Calculated properties

Task: estimate the HSE12 result for HfSnTe4 in No. 164 (under 8 GPa pressure).
Answer: DOS within ~0.4 eV of E_F 0.230 states/eV per atom

Task: estimate the DD-RSH-CAM result for Ba2AuSe2Br in R-3m.
Answer: calculated min. direct gap 4.179 eV

Task: estimate the LDA result for Fe2Pt in No. 227 (noncollinear tetrahedral spin configuration).
Answer: DOS within ~0.2 eV of E_F 1.363 states/eV per atom, largest local magnetic moment (spin contribution) 1.777 Bohr magnetons and energy relative to the FM-initialized state 143.2 meV per Fe atom

Task: estimate the r2SCAN result for ordered Ta0.75Nb0.25Ru in No. 139 (+1.6% uniaxial strain parallel to [110]).
Answer: cell volume per atom 16.0 Å^3/atom

Task: estimate the r2SCAN+rVV10 result for HfSSe7V3 in No. 8.
Answer: cell volume per atom 21.3 Å^3/atom

Q: What does PBEsol give for Mo5Ta2Ti in No. 139?
A: The lowest zone-centre optic mode frequency (negative when imaginary) is 129.3 1/cm.

Task: estimate the SCAN+rVV10 result for Pt3CuSi6 in R-3m (remark: doubtful: it includes the strain energy of another functional's geometry).
Answer: formation energy -0.51 eV per atom

Task: estimate the HSE06 result for CaMgRb2Sb2 in No. 115 (uniaxial ε_[001] = +1%, ε_⊥ = 0).
Answer: CBM effective mass 0.17 m₀

Q: What does PBEsol give for HfTi3C2N2 in R-3m?
A: The formation energy is -1.41 eV per atom.

Task: estimate the r2SCAN result for Pb3SeSn2Te4 in No. 8.
Answer: cell volume per atom 32.7 Å^3/atom

Task: estimate the RPA@r2SCAN result for GaAlN2 in P63mc.
Answer: formation energy -0.83 eV per atom

Task: estimate the PET-OMat-S (machine-learned potential) result for LiRu2Sc8Zn in No. 139.
Answer: VRH shear modulus G 35.70 GPa, E_VRH 91.11 GPa, stiffness matrix element C11 118.2 GPa, stiffness matrix element C12 52.17 GPa, stiffness matrix element C13 48.61 GPa and stiffness matrix element C33 84.89 GPa

Q: What does PBEsol give for AgCoLa2 in No. 10?
A: The DOS within ~0.2 eV of E_F is 0.908 states/eV per atom, the mean Fermi speed is 3.547 10⁵ m/s and the structural energy difference relative to the P21/m form is 55.63 meV atom⁻¹.

Task: estimate the r2SCAN result for InScSe2 in No. 123.
Answer: DOS within ~0.2 eV of E_F 0.666 states/eV per atom and mean Fermi speed 4.805 10⁵ m/s

As measured, unstrained P4S9 (P21/c) has a volume of 25.03 Å³/atom (diffraction).
Q: What does rVV10 give for P4S9 in P21/c (+2% uniaxial strain along [100])?
A: The cell volume per atom is 25.0 Å^3/atom.

Q: What does WC give for MgAl2Se4 in Ima2 (C2 order)?
A: The harmonic mean of the directional hole effective masses is 0.813 m₀.

Task: estimate the PET-OMAD-S (machine-learned potential) result for Co3IrTi2 in No. 166.
Answer: cell volume per atom 12.7 Å^3/atom

Task: estimate the WC result for Ge6SSe3Te2 in No. 156 (remark: doubtful: it includes the strain energy of another functional's geometry).
Answer: formation energy -0.24 eV per atom

Task: estimate the r2SCAN+D3(BJ) result for SSeSi in No. 6.
Answer: formation energy -0.65 eV per atom

Q: What does r2SCAN give for BaSrMgGa2P4 in Cm (remark: doubtful)?
A: The harmonic mean of the directional hole effective masses is 0.577 m₀.

Task: estimate the LDA result for Ni2SSe2 in No. 166 (under 3 GPa pressure).
Answer: calculated bandgap 0.00 eV

Task: estimate the HSE06 result for U2TlSe6 in Immm (+1.2% biaxial strain in the (001) plane).
Answer: DOS within ~0.2 eV of E_F 0.083 states/eV per atom, near-E_F spin polarization 3.85 % and largest local magnetic moment (spin contribution) 1.942 Bohr magnetons

Q: What does r2SCAN+rVV10 give for NiAg3O6 in Cmmm (on the lattice of NiCu3O6)?
A: The DOS within ~0.2 eV of E_F is 0.668 states/eV per atom.

Task: estimate the RPA@r2SCAN result for YGaO3 in R3c.
Answer: formation energy -2.99 eV per atom

Q: What does HSE06 give for Ag7Ga in Fmmm?
A: The lowest zone-centre optic mode frequency (negative when imaginary) is 53.96 1/cm.

Task: estimate the rSCAN result for Hf3In2 in No. 166 (under 0.5 GPa pressure).
Answer: cell volume per atom 21.5 Å^3/atom

Q: What does vdW-DF2 give for YOBr in P4/nmm (on the lattice of SbOBr)?
A: The calculated bandgap is 4.14 eV.

Q: What does PBEsol give for Cu3MnNiPd4 in No. 42?
A: The DOS within ~0.2 eV of E_F is 0.649 states/eV per atom, the near-E_F spin polarization is -6.15 % and the largest local magnetic moment (spin contribution) is 3.571 Bohr magnetons.

Task: estimate the AM05 result for AuSO4 in I-4 (remark: doubtful: a missing or small moment may come from starting with too little spin, or none).
Answer: DOS within ~0.2 eV of E_F 0.638 states/eV per atom

Q: What does PET-OMat-S (machine-learned potential) give for CrN4Sc3 in No. 13 (remark: not the ground state)?
A: The formation energy is -1.60 eV per atom.

Task: estimate the SevenNet-0 (machine-learned potential) result for LaO4Zn3 in No. 223.
Answer: speed of sound (longitudinal, polycrystalline) 5.194 km s⁻¹, shear sound speed (polycrystalline) 2.215 km s⁻¹ and elastic Debye temperature θ_D 316.9 K

Task: estimate the r2SCAN result for Co5Nb3Ti2 in No. 123 (lattice fixed to that of Ti2Nb3Ru5).
Answer: stiffness matrix element C13 94.13 GPa, stiffness matrix element C33 194.5 GPa, stiffness matrix element C44 75.59 GPa, largest local magnetic moment (spin contribution) 1.752 Bohr magnetons, Poisson's ratio (Voigt–Reuss–Hill average) 0.279 and speed of sound (longitudinal, polycrystalline) 5.450 km s⁻¹